{"compound": "monoclinic La(CN2)Cl", "space_group": "#11", "measured": "volume 15.92 Å³/atom (diffraction)", "method": "r2SCANh", "volume [Å³/atom]": 16}
{"compound": "Ga4TiO8", "space_group": "C2/m", "method": "HSE06", "volume [Å³/atom]": 11}
{"compound": "tetragonal BaGdMo2N5", "space_group": "#123", "method": "r2SCAN", "volume [Å³/atom]": 13}
{"compound": "trigonal Dy2O2(CN2)", "space_group": "#164", "method": "r2SCAN", "volume [Å³/atom]": 14}
{"compound": "calcite-type iron borate", "measured": "volume 8.95 Å³/atom (diffraction)", "method": "r2SCAN+rVV10", "volume [Å³/atom]": 9}
{"compound": "hexagonal La2Ni3Ga", "space_group": "#194", "method": "PBEsol", "volume [Å³/atom]": 20}
{"compound": "PtZnGe", "space_group": "Pnma", "method": "r2SCAN", "volume [Å³/atom]": 16}
{"compound": "orthorhombic YAlGe", "space_group": "#63", "measured": "volume 20.31 Å³/atom (diffraction)", "method": "r2SCAN", "volume [Å³/atom]": 20}
{"compound": "La3HgO2", "space_group": "C2/m", "method": "r2SCAN", "volume [Å³/atom]": 28}
{"compound": "monoclinic La3RhO6", "space_group": "#14", "method": "HSE06", "volume [Å³/atom]": 14}
{"compound": "tetragonal Hf7Rh3", "space_group": "#123", "method": "r2SCAN", "volume [Å³/atom]": 19}
{"compound": "tetragonal MgAs2O4", "space_group": "#135", "method": "r2SCAN", "volume [Å³/atom]": 14}
{"compound": "ZrCuSiAs-type LaZnAsO", "method": "r2SCANh", "volume [Å³/atom]": 19}
{"compound": "tetragonal MgHfN2", "space_group": "#141", "method": "rev-vdW-DF2", "volume [Å³/atom]": 11}
{"compound": "monoclinic Mg4Mo2O9", "space_group": "#15", "method": "HSE06", "volume [Å³/atom]": 11}
{"compound": "tetragonal TcIn", "space_group": "#139", "method": "revTPSS", "volume [Å³/atom]": 18}